PBE+D3(BJ) predicts that MgCl2 (Fm-3m) has a static dielectric constant κ of 23.6. DFT-PBEsol predicts that HgZn3S2Se2 (P3m1) (remark: doubtful) has a static dielectric constant κ of 12.4. DFT-PBE gives vacancy-ordered double perovskite Cs2SnCl6 (-2% (001) biaxial strain) a static dielectric constant κ of 6.3. DFT-PBE predicts that beta-Ge3N4 (P63/m) (+3% (0001) biaxial strain) (remark: doubtful) has a static dielectric constant κ of 10.6. In the lab, Ge3N4 (amorphous) shows a static permittivity of 8 (CVD film). DFT-PBEsol predicts that scheelite-type LuVO4 has a static dielectric constant κ of 16.6. DFT-PBEsol gives rhombohedral LaAlO3 (+2% axial strain in the [0001] direction) a static dielectric constant κ of 30.2. In the lab, unstrained LaAlO3 (perovskite, R-3c) shows a static permittivity of 23 (ceramic, at microwave frequency). DFT-PBEsol predicts that Y2InN3 (P-3m1) (at 15 gigapascals) has a static dielectric constant κ of 33.6. DFT-PBEsol predicts that ordered Ga0.5Al0.5P0.5As0.5 (Pmm2) (-1.6% axial strain in the [010] direction) (remark: doubtful) has a static dielectric constant κ of 12.4. DFT-PBE gives rock-salt AgBr (Fm-3m) a static dielectric constant κ of 16.8. When AgBr (Fm-3m) is measured, the static permittivity is 12.4 (bromirite). PBE+D3(BJ) predicts that ordered W0.5Mo0.5SSe (Pm) (+3% axial strain in the [100] direction) has a static dielectric constant κ of 13.8. revPBE+D3(BJ) predicts that anatase-type SnO2 (+2.4% (001) biaxial strain) has a static dielectric constant κ of 10.8. Experiment gives unstrained SnO2 (P42/mnm) a static permittivity of 9 (ceramic). DFT-PBE predicts that alpha-CaH2 (-1.6% (010) biaxial strain) has a static dielectric constant κ of 11.3. DFT-PBEsol gives ordered Hf0.5Zr0.5O2 (I41/a) a static dielectric constant κ of 55.3. Experimentally, Hf0.5Zr0.5O2 (orthorhombic Pca2_1 (ferroelectric), Pca21) has a static permittivity of 32 (film, 10 nm, 300 K, capacitance-electric field measurement). DFT-PBE predicts that ordered Sn0.5Si0.5O2 (Cmmm) has a static dielectric constant κ of 14.3. DFT-PBE gives antifluorite Li2O (+2.4% (001) biaxial strain) a static dielectric constant κ of 8.4. As measured, unstrained Li2O (Fm-3m) has a static permittivity of 6 (at 7-15 GHz, before irradiation, microwave cavity perturbation). DFT-r2SCAN predicts that orthorhombic LiInS2 has a static dielectric constant κ of 7.5. DFT-PBEsol gives alpha-quartz SiO2 (P3221) a static dielectric constant κ of 4.6. Measurements on it find a static permittivity of 4.5 (quartz, at 1.8 GHz). DFT-PBE predicts that CaCdF4 (R-3m) has a static dielectric constant κ of 8.7. DFT-PBEsol predicts that matlockite-type SrFCl (P4/nmm) (+1.2% (001) biaxial strain) has a static dielectric constant κ of 9.1. Measurements on unstrained SrFCl (P4/nmm) find a static permittivity of 7 (along c). DFT-PBE gives RbBe2BO3F2 (R32) a static dielectric constant κ of 5.2. DFT-PBEsol gives Cu3TeS3Cl (R3m) (+2% (0001) biaxial strain) (remark: doubtful) a static dielectric constant κ of 13.8. DFT-PBEsol predicts that GaP (R-3m) (+2% (11-20) biaxial strain) (remark: doubtful) has a static dielectric constant κ of 14.4. Experiment gives unstrained GaP (zincblende, F-43m) a static permittivity of 11.1 (298 K). DFT-PBEsol predicts that SnSi5C6 (P3m1) has a static dielectric constant κ of 11.1. DFT-PBE gives hexagonal CdS (at 3 gigapascals) (remark: doubtful) a static dielectric constant κ of 9.3. Experimentally, CdS (hexagonal, P63mc) at ambient pressure has a static permittivity of 8.9 (single crystal). DFT-PBE gives BaNCSCl (P21/m) ([010] axis strained by +3%, remaining dimensions unchanged) a static dielectric constant κ of 8.7. PBE+D3(BJ) gives ordered MoS1.5Se0.5 (P3m1) (+0.5% axial strain in the [11-20] direction) a static dielectric constant κ of 13.5. DFT-PBEsol predicts that Sr2ZnN2 (I4/mmm) (-1% biaxial strain in the (100) plane) (remark: doubtful) has a static dielectric constant κ of 17.1. DFT-PBEsol predicts that wurtzite AlSb (P63mc) ([1-100], [0001] shear strain component = +1.5%) (remark: doubtful) has a static dielectric constant κ of 13.0. Experimentally, unstrained AlSb (zincblende, F-43m) has a static permittivity of 11. DFT-PBEsol gives ordered In0.5Al0.5N (Pmn21) (remark: doubtful) a static dielectric constant κ of 11.2. DFT-PBEsol predicts that TiGeO4 (Cmmm) (+0.5% biaxial strain in the (010) plane) (remark: doubtful) has a static dielectric constant κ of 103.9. DFT-PBE gives ordered Li0.5Na0.5Cl0.5Br0.5 (R3m) (+1.5% (0001) biaxial strain) a static dielectric constant κ of 16.4. RPBE+D3 predicts that LiF (Fm-3m) (+1% (001) biaxial strain) has a static dielectric constant κ of 13.6. Experimentally, unstrained LiF (NaCl structure, Fm-3m) has a static permittivity of 9.27.